DFT results

Compound & Space group & System & lab value & Method & Remark & Result \\
\hline
HMnO2 & No. 31 & - & - & HSE03 & not the ground state & net magnetic moment μ 1.0 μB/atom \\
ordered Hf0.75Ti0.25Se2 & No. 12 & - & - & PBE+D3(BJ) & - & cell volume per atom 23 Å³ per atom \\
Ti4Co5Pt & No. 123 & (001) biaxial strain, ε = +1% & - & GGA-PBEsol & - & average DOS within approximately ±0.2 eV of the Fermi level 0.974 states/eV per atom \\
Cd2TeSe & P-4m2 & - & - & HSE & - & calculated min. direct gap 1.266 eV \\
4H-Ge & - & - & Ge (Fd-3m): volume 22.64 Å³/atom (298 K, diffraction) & DFT-LDA & - & cell volume per atom 22 Å³ per atom \\
SbVS4 & P-6m2 & no spin & - & DFT-LDA & doubtful & average DOS within approximately ±0.4 eV of the Fermi level 0.617 states/eV per atom \\
TiAl & P-6m2 & - & - & PET-OMat-S (machine-learned potential) & - & cell volume per atom 17 Å³ per atom \\
Ta3AlC2 & P63/mmc & +2.4% biaxial strain in the (10-10) plane, other dimensions held & - & r²SCAN & - & average DOS within approximately ±0.4 eV of the Fermi level 0.197 states/eV per atom; total energy per atom referenced to zero strain 25.34 meV per atom; average in-plane normal stress (+ tensile, − compressive) 12.15 GPa \\